Computed values

Formula, Symmetry, Case, Functional, Remark, Result, measured
tetragonal MgNaAs, P4/nmm, -, r2SCAN meta-GGA, -, volume per atom 23 Å^3/atom, volume 23.26 Å³/atom (diffraction)
hexagonal GaV₄AgC₂, P6̄m2, -, r²SCAN+SOC, -, volume per atom 12 Å^3/atom, -
tetragonal Pd₂YMg₂, I4/mmm, -, r2SCAN meta-GGA, -, electronic DOS in a window of about ±0.2 eV centered on the Fermi energy 0.481 states/eV per atom, -
SrPdP, I41md, -1% uniaxial strain along [100], r2SCAN meta-GGA, without LO-TO splitting, highest optical phonon frequency at Γ 306 cm-1, -
AgAuN4Te2, P-1, +0.75% uniaxial strain along [010], HSE06+D3, -, lowest Γ-point phonon frequency excluding acoustic modes (imaginary reported as negative) 20.09 cm-1, -
rhombohedral HfMnCl₆, R3̄, -, WC, doubtful: it includes the strain energy of another functional's geometry, enthalpy of formation -1.7 eV atom⁻¹, -
orthorhombic NiPd₄, Immm, in the unit cell of Rh₄Ni, r2SCAN meta-GGA, without LO-TO splitting, highest optical phonon frequency at Γ 252 cm-1, -
MgGa2SiO6, I4/m, -, DFT (PBEsol), -, enthalpy of formation -1.9 eV atom⁻¹, -